[mBJ] Sc3Al2InN6 in C2/m: harmonic mean of the directional hole effective masses = 0.651 m₀
[PBE] lithium tantalate in No. 63, V_Li (q = 0) center, 30-atom host supercell: mean outward relaxation of the nearest neighbours around the defect = 0.172 angstrom, largest displacement of a host atom = 0.281 angstrom
[rev-vdW-DF2] GeC in P63/mmc, sheet, 3 layers: ionization potential (IP) = 5.11 eV
[r2SCAN] C₃Si₅ in No. 215: volume per atom = 12.5 Å³ per atom
[HSE06] (11-20)-oriented Hg₃S₂Te surface in No. 156, 8.5 Å thick film: calculated bandgap energy = 1.45 eV
[PBE+D3(BJ)] Mo4S4Se3Te in P3m1, neutral Se vacancy (site 1 of 3), 36-atom cell (remark: doubtful): total spin moment ms of the cell = 0.001 μ_B
[HSE06@PBE] (11-20)-oriented ordered InP₀.₅As₀.₅ surface in No. 156, 4.2 Å thick film: EA = 3.32 eV
[PBEsol] NaAlO2 in P41212: volume per atom = 12.6 Å³ per atom
[r2SCAN] C15 Bi₂Cs, V_Bi (q = 0) center, 24-atom host supercell (remark: doubtful): electronic DOS in a window of about ±0.4 eV centered on the Fermi energy = 0.351 states/eV per atom
[PBE+D3(BJ)] ZnAlGaP2I2, sheet (remark: doubtful): ionization potential (IP) = 5.38 eV
[PBEsol] CMoNNb in No. 156, V_Nb (q = 0) center, 36-atom simulation cell, with respect to the elemental phases: E_form = 2.38 eV
[HSE06@PBE] PbSb2O6-type CaSb2O6 in P-31m, (11-20) surface, 5.3 Å film: calculated bandgap energy = 3.60 eV [observed: bulk CaSb2O6 (layered structure, P-31m): band gap = 3.6 eV]
[PBEsol] AgSc, thin (110)-oriented layer, thickness t ≈ 10 Å: E_vac − EF = 3.66 eV
[PBE] calcium metavanadate in No. 12, v_O (q = 0) center (site 3 of 3), 27-atom host supercell: calculated maximum gap around the Fermi energy = 2.247 eV, calculated E_gap (HOMO-LUMO) = 0.128 eV
[r2SCAN+D3(BJ)] (0 0 1)-oriented alpha-cristobalite silica surface in No. 92, 5.2 Å thick film: EA = 4.40 eV [observed: SiO2 (phase not stated): electron affinity = 0.9 eV]
[r2SCAN+D3(BJ)-ATM] (1 1 0)-oriented antifluorite rubidium selenide surface, 5.7 Å thick film: EA = 1.19 eV
[MACE-MPA-0+D3(BJ) (machine-learned potential)] MgZn2O3 in R3, neutral O vacancy (site 1 of 4), 24-atom cell, from the pure elements: E_form = 4.85 eV
[PBEsol] rock-salt VC in Fm-3m: volume per atom = 8.8 Å³ per atom [observed: volume = 9.14 Å³/atom (diffraction)]
[PBEsol] C11b niobium disilicide in No. 139, Ge_Si center, 1-in-18 replacement: lattice parameter along the a axis = 3.262 angstrom, c = 8.219 angstrom, mean distance between the dopant and its 10 nearest neighbours = 2.710 angstrom, volumetric strain based on volume per atom = 0.557 %
[LDA] (11-20)-oriented C₂HfSi surface in No. 156, 5.0 Å thick film: mean NN distance = 1.899 angstrom, film thickness measured between the outermost atomic centers = 3.598 angstrom, minimum nearest-neighbour distance = 1.786 angstrom
[SevenNet-0 (machine-learned potential)] AsLaMn in No. 129: Voigt–Reuss–Hill shear modulus = 19.38 GPa, VRH Young's modulus = 51.48 GPa, second-order elastic constant C11 = 72.53 GPa, second-order elastic constant C12 = 34.24 GPa, second-order elastic constant C13 = 37.86 GPa, second-order elastic constant C33 = 86.58 GPa
[r2SCAN] (1 0 0)-oriented Pd₂Si₂Th surface in No. 139, 8.4 Å thick film: electronic DOS in a window of about ±0.2 eV centered on the Fermi energy = 0.652 states/eV per atom
[PBEsol] AlInSc2O6 in R3: energy of mixing ΔE_mix (reference states: InScO₃ and AlScO₃, both in space group R32) = -8.138 meV per atom
[PBE] HgS₃Zn₂ in No. 186, V_Zn (q = 0) center (site 1 of 2), 36-atom host supercell (remark: doubtful): total spin moment ms of the cell = 0.498 μ_B, largest single-site spin moment (m_max) = 0.047 μ_B
[LDA] Al₆As₂PSb₃ in No. 156, V_Sb (q = 0) center (site 2 of 3), 48-atom host supercell (remark: doubtful: the moment doesn't fit the electron count, so bands are partly filled on this k-mesh): total spin moment ms of the cell = 0.671 μ_B, largest single-site spin moment (m_max) = 0.164 μ_B
[PBEsol] BeNi in No. 123, Hᵢ (q = 0) center, Be-rich chemical potentials, 32 atoms per supercell, biaxial ε∥ = -0.8% in (001): E_form = 0.67 eV
[PBEsol] Zn7S4Se2Te in R3m, In substituting for Zn (site 5 of 7), 1 in 21: calculated E_gap (HOMO-LUMO) = 0.000 eV
[AM05] MgMoO₆PbSr in No. 82 (remark: doubtful: the cell and its end members may not have kept one structure): energy of mixing ΔE_mix (reference states: Sr₂MgMoO₆ and Pb₂MgMoO₆, both in space group I4/m) = -1.456 meV per atom
[rev-vdW-DF2] CuO₂Sn in No. 99: lattice parameter along the a axis = 3.850 angstrom, c = 4.195 angstrom, ρ = 5.723 g/cc, mean NN distance = 2.031 angstrom, mean interlayer spacing ⟨d⟩ = 4.195 angstrom
[LDA] (1 1 0)-oriented B2 CoFe surface, 5.9 Å thick film: net magnetization = 2.22 μB per atom
[r2SCAN] (0 1 0)-oriented ordered SnS₀.₅Te₀.₅ surface in No. 8, 8.5 Å thick film (remark: doubtful: it includes the strain energy of another functional's geometry): surface energy γ = 0.13 J m-2
[LDA] Ti2AlN in P63/mmc, In substituting for Al, 1 in 8: electronic DOS in a window of about ±0.4 eV centered on the Fermi energy = 0.455 states/eV per atom